Formula & Space group & System & Functional & Remark & Highest optical phonon frequency at Γ [cm-1] & observed \\
\hline
TiNbVSi6 & P2 & - & PET-OMat-S (machine-learned potential) & without LO-TO splitting & 408 & - \\
tetragonal AuIn & P4/mmm & - & MACE-MPA-0 (machine-learned potential) & without LO-TO splitting & 83 & - \\
trigonal Sc₂Ge₂Te₅ & P3̄m1 & - & LDA & without LO-TO splitting & 248 & - \\
KZn2Al2 & I4/mmm & - & PET-OMat-S (machine-learned potential) & doubtful: it relaxed to a cell whose proportions differ from the given one's by over 8%; without LO-TO splitting & 264 & - \\
molybdenum(IV) selenide (MoSe₂) & - & sheet, strained -1% along both in-plane axes & GGA-PBE & without LO-TO splitting & 346 & - \\
zirconium disulphide (ZrS₂) & - & sheet, uniaxial ΔL/L0 = +4.8% along the in-plane direction orthogonal to a shortest lattice vector & GFN1-xTB (tight binding) & without LO-TO splitting & 273 & - \\
tetragonal Ga₂InPAs₂ & I4̄m2 & - & GFN1-xTB (tight binding) & without LO-TO splitting & 320 & - \\
Na2Zn3Te4 & P-43m & - & PET-OMAD-S (machine-learned potential) & without LO-TO splitting & 273 & - \\
rhombohedral ordered AlAs₀.₅Sb₀.₅ & R3m & (0001) biaxial strain, ε∥ = +1.5%, ε⊥ = 0 & PBE+D3 & without LO-TO splitting & 346 & - \\
orthorhombic TiMoCoAl & Pmmm & biaxial ε∥ = -1.5%, (010) plane & PET-OMat-S (machine-learned potential) & without LO-TO splitting & 408 & - \\
ordered W₀.₅Mo₀.₅S₂ & - & sheet, uniaxial ΔL/L0 = +6% along the in-plane direction orthogonal to a shortest lattice vector & GFN1-xTB (tight binding) & without LO-TO splitting & 418 & - \\
orthorhombic ordered PbZr₀.₅Ti₀.₅O₃ & Pmm2 & - & r2SCAN+rVV10 & without LO-TO splitting & 729 & - \\
monoclinic HfWN & Cm & - & PET-MAD-S 1.6 (machine-learned potential) & without LO-TO splitting & 653 & - \\
CdAl2SnO6 & P-6m2 & - & MACE-MPA-0 (machine-learned potential) & without LO-TO splitting & 705 & - \\
HfSSe & - & sheet & GGA-PBEsol & without LO-TO splitting & 310 & - \\
rhombohedral zinc germanium dinitride (ZnGeN₂) & R3̄m & biaxial ε∥ = +0.5%, (101̄0) plane & GGA-PBEsol & without LO-TO splitting & 620 & unstrained ZnGeN2 (Pna21): highest zone-centre phonon 785.9 cm⁻¹ (single crystal, polarized micro-Raman) \\
trigonal iridium(IV) selenide (IrSe₂) & P3̄m1 & - & rev-vdW-DF2 & without LO-TO splitting & 212 & - \\
tetragonal ordered SrZr₀.₅Ti₀.₅O₃ & P4/mmm & at 5 gigapascals & GGA-PBE & without LO-TO splitting & 822 & - \\
TaNbVN3 & P3m1 & - & PET-OMat-S (machine-learned potential) & without LO-TO splitting & 637 & - \\
wurtzite mercury(II) sulfide & - & uniaxial strain ε = -1.2% along [112̄0] & PET-MAD-S 1.6 (machine-learned potential) & without LO-TO splitting & 281 & unstrained HgS (P3121): highest zone-centre phonon 342 cm⁻¹ (Raman and infrared spectroscopy) \\
orthorhombic ordered W₀.₅Mo₀.₅S₀.₅Se₁.₅ & Pmn2₁ & - & PET-MAD-S 1.6+D3(BJ) (machine-learned potential) & without LO-TO splitting & 410 & - \\
alpha-quartz SiO2 & P3121 & at 20 GPa & non-SCC DFTB (tight binding) & without LO-TO splitting & 1175 & SiO2 (P3221) at ambient pressure: highest zone-centre phonon 1157 cm⁻¹ (1.5 K, infrared reflectivity fit) \\
trigonal Cu₂Al₃ & P3̄m1 & - & PET-OMat-S (machine-learned potential) & without LO-TO splitting & 344 & - \\
cubic ordered Si₀.₅Sn₀.₅ & Fm3̄m & biaxial ε∥ = +0.75%, (001) plane & MACE-MPA-0 (machine-learned potential) & without LO-TO splitting & 181 & - \\